Q: What does HISS+SOC give for AgCuZnAl (P4mm)?
A: The density of states within about 0.2 eV of the Fermi energy is 0.160 states/eV per atom and the Fermi velocity averaged over the Fermi surface is 13.16 10⁵ m/s.

Task: estimate the r2SCAN+rVV10 result for tetragonal MnPdNi$_{2}$ (P4/mmm).
Answer: density of states within about 0.2 eV of the Fermi energy 0.515 states/eV per atom, Fermi velocity averaged over the Fermi surface 4.801 10⁵ m/s, spin polarization around the Fermi energy -38.06 % and maximum site-projected spin moment 3.845 μ_B

Q: What does r2SCAN+SOC give for tetragonal Mg$_{2}$YCo$_{2}$ (I4/mmm)?
A: The density of states within about 0.2 eV of the Fermi energy is 0.838 states/eV per atom, the maximum site-projected spin moment is 1.632 μ_B and the maximum absolute m$_{orb}$ over all atomic sites is 0.102 μ_B.

Task: estimate the DFT (LDA) result for orthorhombic ScZr$_{4}$Cd (Cmmm) (remark: doubtful: the average over energy may be far from the value at the Fermi level itself, and can even change the other way).
Answer: density of states within about 0.2 eV of the Fermi energy 1.251 states/eV per atom

Task: estimate the DFT-PBEsol result for RuIr2Cu (P4/mmm).
Answer: density of states within about 0.2 eV of the Fermi energy 0.768 states/eV per atom, Fermi velocity averaged over the Fermi surface 5.021 10⁵ m/s, modulus of rigidity (Hill average) 171.0 GPa, VRH-averaged elastic modulus E 431.8 GPa, elastic stiffness constant C$_{11}$ 612.0 GPa and elastic stiffness constant C$_{12}$ 130.1 GPa

Q: What does LDA (VWN) give for Ni2In3 (P-3m1) (+1.6% uniaxial strain along [11-20], other dimensions held)?
A: The density of states within about 0.2 eV of the Fermi energy is 0.347 states/eV per atom.

Task: estimate the AM05 result for cubic Mn$_{3}$Pt (Pm-3m).
Answer: density of states within about 0.2 eV of the Fermi energy 1.281 states/eV per atom, Fermi velocity averaged over the Fermi surface 3.342 10⁵ m/s, spin polarization around the Fermi energy 15.30 % and maximum site-projected spin moment 0.511 μ_B
Experimentally, it has an ordered moment of 3 μB (for Mn, give or take 0.3, at 77 K, by neutron diffraction, on a powder).

Task: estimate the WC result for LaAuAl (P-62m) (on the lattice of LaNiAl) (remark: doubtful).
Answer: density of states within about 0.2 eV of the Fermi energy 0.380 states/eV per atom

Q: What does DFT-PBEsol give for CaCo2SiSn (I4mm)?
A: The density of states within about 0.2 eV of the Fermi energy is 0.452 states/eV per atom, the modulus of rigidity (Hill average) is 58.10 GPa, the VRH-averaged elastic modulus E is 146.1 GPa, the elastic stiffness constant C$_{11}$ is 175.5 GPa, the elastic stiffness constant C$_{12}$ is 71.02 GPa and the elastic stiffness constant C$_{13}$ is 69.38 GPa.

Task: estimate the DFT-r2SCAN result for cubic NiSiP (F-43m) (on the lattice of NiAlP).
Answer: density of states within about 0.2 eV of the Fermi energy 0.513 states/eV per atom, Fermi velocity averaged over the Fermi surface 5.776 10⁵ m/s, maximum site-projected spin moment 0.000 μ_B, unscreened plasma energy averaged over polarisation directions 6.135 eV and bulk resistivity × MFP, directional mean 8.461 10⁻¹⁶ Ω m²

Q: What does r2SCAN+D3(BJ) give for monoclinic MoP$_{2}$ (C2/m)?
A: The density of states within about 0.2 eV of the Fermi energy is 0.210 states/eV per atom.

Q: What does DFT-r2SCAN give for MnP-type WP (Pnma) (+2% uniaxial strain along [100], other dimensions held)?
A: The density of states within about 0.2 eV of the Fermi energy is 0.393 states/eV per atom, the E$_{strain}$ is 5.849 meV/atom and the longitudinal stress in uniaxial tension (+) or compression (−) is 6.254 GPa.

Task: estimate the vdW-DF-cx result for Mg3Ca (I4/mmm) (on the lattice of Mg3Y).
Answer: density of states within about 0.2 eV of the Fermi energy 0.641 states/eV per atom

Task: estimate the DFT-HSE06 result for cubic Ca$_{2}$AuGa (Fm-3m).
Answer: density of states within about 0.2 eV of the Fermi energy 0.468 states/eV per atom, Fermi velocity averaged over the Fermi surface 9.653 10⁵ m/s, modulus of rigidity (Hill average) 22.82 GPa, VRH-averaged elastic modulus E 58.45 GPa, elastic stiffness constant C$_{11}$ 59.48 GPa and elastic stiffness constant C$_{12}$ 36.82 GPa

Q: What does DFT-PBEsol give for orthorhombic ZrPt$_{2}$ (Immm) (on the lattice of NbPt2)?
A: The density of states within about 0.2 eV of the Fermi energy is 0.493 states/eV per atom and the Fermi velocity averaged over the Fermi surface is 6.152 10⁵ m/s.

Q: What does DFT-HSE06 give for trigonal Ga$_{3}$SbN$_{3}$As (P3m1)?
A: The density of states within about 0.2 eV of the Fermi energy is 0.096 states/eV per atom.

Q: What does r2SCAN+SOC give for rhombohedral IrGe (R-3m)?
A: The density of states within about 0.2 eV of the Fermi energy is 0.474 states/eV per atom and the Fermi velocity averaged over the Fermi surface is 5.973 10⁵ m/s.

Task: estimate the HSE12s+SOC result for NbAl (P4/nmm).
Answer: density of states within about 0.2 eV of the Fermi energy 0.547 states/eV per atom and Fermi velocity averaged over the Fermi surface 4.951 10⁵ m/s

Task: estimate the rev-vdW-DF2 result for orthorhombic CaPdCu (Imma).
Answer: density of states within about 0.2 eV of the Fermi energy 0.305 states/eV per atom

Task: estimate the DFT-r2SCAN result for TmAgTe₂ (P-42₁m).
Answer: density of states within about 0.2 eV of the Fermi energy 0.713 states/eV per atom, spin polarization around the Fermi energy -59.67 % and maximum site-projected spin moment 1.629 μ_B

Q: What does optB88-vdW give for monoclinic ZrTi$_{2}$SSe$_{5}$ (Cm)?
A: The density of states within about 0.2 eV of the Fermi energy is 0.203 states/eV per atom.

Task: estimate the DFT-HSE06 result for orthorhombic WMo$_{2}$C$_{3}$ (Amm2).
Answer: density of states within about 0.2 eV of the Fermi energy 0.141 states/eV per atom

Task: estimate the DFT (LDA) result for tetragonal ordered HfZn$_{0.5}$Cd$_{0.5}$ (P4/mmm) (remark: doubtful: the average over energy may be far from the value at the Fermi level itself, and can even change the other way).
Answer: density of states within about 0.2 eV of the Fermi energy 0.839 states/eV per atom

Task: estimate the MS1 result for rhombohedral Sr$_{2}$IrZn (R3m).
Answer: density of states within about 0.2 eV of the Fermi energy 0.705 states/eV per atom